Within r2SCAN+rVV10, cubic GeSe is found to have a computed electronic band gap of 0.00 eV. Experiment gives GeSe (orthorhombic, Pnma) a band gap of 1.14 eV (single crystal).
ZrNb2WSe8 (Pmm2) (on the lattice of VNb2WSe8) was studied in r2SCAN+D3(BJ), where its average nearest-neighbor distance equals 2.566 Å and its average distance from the Zr site to its 6 nearest neighbors equals 2.640 Å.